First-principles data

## CuP$_2$ (copper diphosphide) in P2$_1$/c, no. 14
HSEsol results
average volume per atom: 15.7 Å³/atom
measured: volume 16.14 Å³/atom (diffraction)

## AlTaNi$_2$ in Fm$\bar{3}$m, no. 225
DFT-LDA results
average volume per atom: 12.6 Å³/atom

## MgTe$_2$O$_5$ in Pbcn, no. 60
GGA-PBE results
average volume per atom: 15.2 Å³/atom
measured: volume 14.44 Å³/atom (295 K, diffraction)

## sulvanite copper niobium selenide in P$\bar{4}$3m, no. 215
PBE+D3 results
average volume per atom: 21.7 Å³/atom